According to DFT (PBEsol), CsCl-type cobalt aluminide (in the CoFe lattice) (remark: without LO-TO splitting) has a highest Γ-point phonon frequency of 358 cm-1. At the DFT (PBE) level, FeCo2Pt intermetallic [P2/m, No. 10] shows a magnetic moment of 1.61 μ_B/atom. According to PET-MAD-S 1.6 (machine-learned potential), TiTaNb2Co4 intermetallic [Amm2, No. 38] (+1.6% strain along [001], no Poisson relaxation) has an energy difference ΔE with respect to the unstrained lattice of 2.999 meV per atom and a tension-positive uniaxial stress of 4.287 GPa. According to DFT-LDA, bismuth aluminum oxide (BiAl3O6) [Cm, No. 8] has a computed smallest direct gap of 1.632 eV. At the PBE+D3 level, Cd4Hg2SSe5 [P3m1, No. 156] shows an E_form of -0.47 eV atom⁻¹. According to r2SCAN meta-GGA, In2Ga5As7 [P1] (-2.4% biaxial strain in the (100) plane) has an atomic volume of 23.5 Å3/atom. At the PBE+U level, strontium calcium nickel oxide (SrCaNi4O8) [Pmmn, No. 59] shows a maximum site-projected spin moment of 1.490 μB. According to DFT (PBE), WGeSi [I4mm, No. 107] (-1.2% uniaxial strain parallel to [110]) has an average lateral strain of 0.181 %. According to DFT (PBE), rubidium lithium bismuth oxide (RbLi6BiO6) [R-3m, No. 166] (in the KLi6BiO6 lattice) (remark: without LO-TO splitting) has a highest Γ-point phonon frequency of 553 cm-1. According to LAK, an ultrathin sheet of antimony tritelluride (Sb2Te3) has an ionisation energy of 5.13 eV. At the DFT (PBE) level, cubic double perovskite Cs2NaBiI6 (biaxial ε∥ = +1.5%, (111) plane) shows an energy difference ΔE with respect to the unstrained lattice of 0.976 meV per atom and an average in-plane stress (tensile positive) of 0.224 GPa. When Ni (Fm-3m) at ambient pressure is measured, the volume is 10.94 Å³/atom (293 K, diffraction). According to SevenNet-0 (machine-learned potential), bcc nickel (pressurized to 4.5 GPa) has an atomic volume of 10.6 Å3/atom. According to PET-OMat-S (machine-learned potential), silver beryllium phosphide (AgBeP) [P4/nmm, No. 129] has an E_form of -0.06 eV atom⁻¹. According to optB88-vdW, tungsten triselenide (WSe3) [P4/ncc, No. 130] (biaxial ε∥ = -1%, (001) plane) has an atomic volume of 29.5 Å3/atom. Experimentally, unstrained GaP (F-43m) has a smallest direct gap of 2.78 eV (E0 end point of the alloy series). At the GW (G₀W₀@PBE) level, GaP [R-3m] (+1.5% biaxial strain in the (0001) plane) shows a computed smallest direct gap of 1.708 eV. According to PET-OMAD-S (machine-learned potential), TaWCO [P3m1, No. 156] has an atomic volume of 12.5 Å3/atom. According to GFN1-xTB (tight binding), B6N5P [Cm, No. 8] has an atomic volume of 10.6 Å3/atom. At the DFT (PBEsol) level, Li2Ca4ZnCd [R-3m] (+3% biaxial strain in the (0001) plane, other dimensions held) shows a computed bandgap energy of 0.00 eV. At the DFT (PBE) level, an ultrathin sheet of hafnium trisulfide (HfS3) shows an electron affinity (EA) of 4.93 eV. At the vdW-DF-C09 level, tantalum molybdenum rhenium sulfide (TaMo2ReS8) [Pmm2, No. 25] (biaxial ε∥ = -0.5%, (010) plane) shows a computed bandgap energy of 0.00 eV. Experimentally, HfCo (Pm-3m) at ambient pressure has a volume of 15.84 Å³/atom (diffraction). According to DFT (PBEsol), B2 HfCo (pressurized to 4 GPa) (remark: not the ground state) has an atomic volume of 14.7 Å3/atom. At the DFT (PBEsol) level, barium strontium hafnium oxide (BaSr2Hf3O9) [P-3m1, No. 164] shows a conduction-band effective mass of 0.46 mₑ. At the r2SCAN+D3(BJ) level, Sb4SeTe5 [P1] (+1% biaxial strain in the (100) plane) shows a longest Sb bond length in the first coordination shell of 3.230 angstrom and a (100) out-of-plane strain of -0.479 %. According to DFT (PBEsol), Hf2Zr2C3N [R-3m, No. 166] (biaxial ε∥ = +1.2%, (0001) plane) has a (0001) out-of-plane strain of -0.655 %.